Calculated properties

Compound & Space group & Functional & Result & experimental value \\
\hline
Mn2OI2 & I4/mmm & HSE06 & maximum local moment m$_{max}$ 4.07 Bohr magnetons; saturation magnetization 0.00 T; energy of the lowest non-ferromagnetic order relative to the ferromagnetic state -124 meV per magnetic atom & - \\
TiSnF8 & P4/mmm & r2SCAN+rVV10 & theoretical density 4.31 g cm⁻³; decomposition energy (negative if stable) 39 meV per atom; cohesive energy per atom 4.67 eV per atom & - \\
F$_{6}$RbScV & Imma & r2SCAN+rVV10 & transport spin polarization for the optimal current direction 0.0 %; maximum altermagnetic spin splitting 0.00 eV; mean altermagnetic spin-splitting energy ⟨ΔE⟩ 0.000 eV; stabilization energy of the best altermagnetic state over the best non-altermagnetic state -0.3 meV per magnetic atom & - \\
KSrGdWO6 & F-43m & r2SCAN & magnetic moment 0.7 μB/atom & - \\
Al$_{3}$BeRh$_{4}$ & I4/mmm & r2SCAN & formation enthalpy -1.1 eV per atom & - \\
Cl$_{2}$CrCsI & Cmcm & r2SCAN+rVV10 & maximum local moment m$_{max}$ 3.37 Bohr magnetons; saturation magnetization 0.00 T; energy of the lowest non-ferromagnetic order relative to the ferromagnetic state -60 meV per magnetic atom & - \\
Cl$_{4}$Cu$_{2}$Pd & P2$_{1}$/c & HSE06 & theoretical bandgap energy 1.2 eV & - \\
CdGeNa$_{2}$O$_{4}$ & I$\bar{4}$2m & r2SCAN & theoretical density 4.27 g cm⁻³; decomposition energy (negative if stable) 36 meV per atom; cohesive energy per atom 4.05 eV per atom & - \\
O3-NaO$_{2}$Rh & - & r2SCAN & theoretical density 6.10 g cm⁻³; decomposition energy (negative if stable) -79 meV per atom; cohesive energy per atom 4.40 eV per atom & - \\
PtSnY & P$\bar{6}$m2 & r2SCAN & magnetic moment 0.0 μB/atom & - \\
LiS$_{2}$Sb & Pnma & r2SCAN & volume 22 A^3/atom & - \\
Fe2O3 & Cc & r2SCAN+U & formation enthalpy -1.5 eV per atom & Fe2O3 (R-3c): formation enthalpy = -824.2 kJ/mol \\
Lu$_{6}$O$_{18}$Sc$_{5}$Tl & P2$_{1}$/c & HSE06 & magnetic moment 0.0 μB/atom & - \\
As$_{4}$BaCu$_{2}$ & I4/mmm & HSE06 & theoretical bandgap energy 0.0 eV & - \\
Rb2O & P63/mmc & HSE06 & theoretical bandgap energy 3.0 eV & - \\
beta-aluminum titanate & Cmcm & r2SCAN & formation enthalpy -3.3 eV per atom & formation enthalpy = -629.9 kcal/mol (298 K) \\
ordered HfBr$_{1.5}$Cl$_{1.5}$ & Pmmn & HSE06 & theoretical minimum direct band gap 0.90 eV & - \\
BeLi$_{2}$O$_{2}$ & Ibam & HSE06 & theoretical bandgap energy 8.2 eV & - \\
B$_{2}$Be$_{2}$O$_{5}$ & Ccc2 & DD-r2SCANH & theoretical bandgap energy 11.1 eV & - \\
MnO & I-43d & r2SCAN+U & volume 13 A^3/atom & MnO (Fm-3m): volume = 10.98 Å³/atom (diffraction) \\
C$_{2}$GaKO$_{6}$ & R$\bar{3}$ & r2SCAN & K$_{0}$ 66 GPa & - \\
F$_{2}$O$_{4}$STh & P4/n & r2SCAN & magnetic moment 0.0 μB/atom & - \\
NSe$_{2}$U$_{2}$ & Pnma & r2SCAN+rVV10 & energy of the lowest non-ferromagnetic order relative to the ferromagnetic state 34 meV per magnetic atom & - \\
O$_{6}$ReScSr$_{2}$ & I4/m & r2SCAN & magnetic moment 0.2 μB/atom & - \\
Bi$_{3}$CsMg$_{4}$ & Cmcm & HSE06 & theoretical bandgap energy 0.6 eV & - \\
AgH3SO5 & P1 & r2SCAN & theoretical density 3.03 g cm⁻³; decomposition energy (negative if stable) 32 meV per atom; cohesive energy per atom 3.77 eV per atom & - \\
ZrCI & C2/m & r2SCAN+rVV10 & volume 21 A^3/atom & - \\
CaNaSb & P$\bar{6}$2m & HSE06 & theoretical bandgap energy 1.5 eV & - \\
Br$_{6}$LaNa$_{3}$ & R$\bar{3}$ & r2SCAN+rVV10 & theoretical density 3.59 g cm⁻³; decomposition energy (negative if stable) 53 meV per atom; cohesive energy per atom 3.60 eV per atom & - \\
C$_{2}$EuO$_{6}$Sr & Pm & r2SCAN+rVV10 & theoretical bandgap energy 0.8 eV & - \\
ordered Na$_{0.5}$Li$_{0.5}$NiF$_{3}$ & Pc & r2SCAN & volume 11 A^3/atom & - \\
B$_{3}$Re$_{4}$W$_{3}$ & P6$_{3}$mc & r2SCAN & theoretical density 18.00 g cm⁻³; cohesive energy per atom 7.51 eV per atom; DOS at E$_{F}$ 0.55 per eV per atom & - \\